Computed values

[evGW0@r²SCAN] B-Ta₂O₅: theoretical band gap = 4.89 eV [experiment: Ta2O5 (Amm2): band gap = 4.0 eV (powder, diffuse reflectance)]
[GGA-PBEsol] CdCr₂GeO₆ in No. 146, on the lattice of CdCr2SnO6: theoretical band gap = 0.97 eV
[HSE06] WCo₂Zn in No. 123, -2.4% biaxial strain in the (001) plane, other dimensions held: theoretical band gap = 0.00 eV
[LDA] MnGa2Se4 in I-4: theoretical band gap = 0.73 eV [experiment: band gap = 2.67 eV (defective chalcopyrite, single crystal, 0 K, temperature-dependent optical absorption)]
[r²SCAN] Sc₃Cu₄ in No. 139, +1.6% biaxial strain in the (001) plane, other dimensions held: theoretical band gap = 0.00 eV
[HSE06] FeTa₂TeS₅ in No. 8: theoretical band gap = 0.00 eV
[HSE06] Pd2AgSn in P4/mmm, on the lattice of Pd2CuSn: theoretical band gap = 0.00 eV
[GGA-PBEsol] AgInTe₂ in No. 26: theoretical band gap = 0.00 eV [experiment: AgInTe2 (I-42d): band gap = 0.96 eV]
[GW (G0W0@PBE)] GeSiO₃ in No. 221, on the lattice of GeTiO3: theoretical band gap = 1.88 eV
[HSE06+D3] Hf₂ZrSn₂Se₁₀ in No. 164, +2% biaxial strain in the (0001) plane, other dimensions held: theoretical band gap = 1.25 eV
[GGA-PBEsol] CoPt₃Al₂ in No. 99, on the lattice of CoNi3Al2: theoretical band gap = 0.00 eV
[GGA-PBEsol] Na₂CdSTe in No. 156: theoretical band gap = 1.32 eV
[HSE06] Mn₄N in No. 221, +3% biaxial strain in the (110) plane: theoretical band gap = 0.00 eV
[HSE06] CuZnScSe₃ in No. 8: theoretical band gap = 1.59 eV
[rSCAN] ordered PbHf₀.₅Ti₀.₅O₃ in No. 225: theoretical band gap = 2.81 eV
[DD-r²SCANH] HgI in No. 139, -3% biaxial strain in the (001) plane, other dimensions held: theoretical band gap = 2.26 eV [experiment: HgI (I4/mmm): band gap = 2.37 eV (at 300 K, by optical absorption, on a single crystal)]
[GGA-PBEsol] SrPbMo2O8 in I-4, on the lattice of CaPbMo2O8: theoretical band gap = 2.57 eV
[DD-PBE0] C₅FeO₅ in No. 15, at 1 GPa: theoretical band gap = 6.59 eV
[HSE06] MnFe₃Ni₁₂ in No. 123, on the lattice of MnPd3Ni12: theoretical band gap = 0.00 eV
[HSE06] HfGeS₄ in No. 88: theoretical band gap = 0.92 eV
[HSE06] ordered SrPd₂As₁.₅Sb₀.₅ in No. 115: theoretical band gap = 0.00 eV
[LDA] CBrN in I4mm, at 2 GPa: theoretical band gap = 4.37 eV
[rVV10] C16H10ZnN4S4 in C2, +1% biaxial strain in the (010) plane: theoretical band gap = 2.53 eV
[HSE06] LaLiIn₅ in No. 123: theoretical band gap = 0.00 eV
[HSE06] Ga₆AlN₂As₅ in No. 8, -2.4% uniaxial strain along [010]: theoretical band gap = 0.68 eV
[HSE06+D3(BJ)] Hf3PtSe8 in P-3m1, -4.5% biaxial strain in the (0001) plane: theoretical band gap = 0.34 eV
[HSE06] AgTaF₆ in No. 132: theoretical band gap = 5.69 eV
[GGA-PBEsol] Cu2InBSe4 in Fmm2 (remark: doubtful: it relaxed to a cell whose proportions differ from the given one's by over 8%): theoretical band gap = 0.00 eV
[HSE06] Mg₃La₄Ge in No. 123, +1% biaxial strain in the (110) plane: theoretical band gap = 0.00 eV
[WC] CsAsH₄ in No. 5: theoretical band gap = 1.33 eV
[r²SCAN] InBiTe2 in C2/c: theoretical band gap = 0.00 eV
[r²SCAN] W₅Cr₄ in No. 139: theoretical band gap = 0.00 eV